Computed values

CoSbS in P213 was studied in SevenNet-l3i5 (machine-learned potential), where its cell volume per atom equals 16.7 Å³/atom. In the lab, CoSbS (Pmn21) shows a volume of 17.15 Å³/atom (diffraction).

Within PET-OMAD-S (machine-learned potential), CsCl-type RuSi in Pm-3m is found to have a cell volume per atom of 12.3 Å³/atom.

CeFeCoGe2 in I-4m2 was studied in DFT (PBEsol), where its cell volume per atom equals 15.7 Å³/atom.

Ga3Sb2P in Imm2 was studied in r2SCAN meta-GGA, where its cell volume per atom equals 25.7 Å³/atom.

Within PET-OMAD-S (machine-learned potential), SnIn3Au2 in R3m is found to have a cell volume per atom of 23.6 Å³/atom.

Hf2TiGeO8 in P2 was studied in DFT (PBEsol), where its cell volume per atom equals 12.4 Å³/atom.

TiY3O6 in R3 was studied in SevenNet-l3i5 (machine-learned potential), where its cell volume per atom equals 13.8 Å³/atom.

Cd2EuAs2 in P-3m1 was studied in SevenNet-l3i5 (machine-learned potential), where its cell volume per atom equals 25.8 Å³/atom.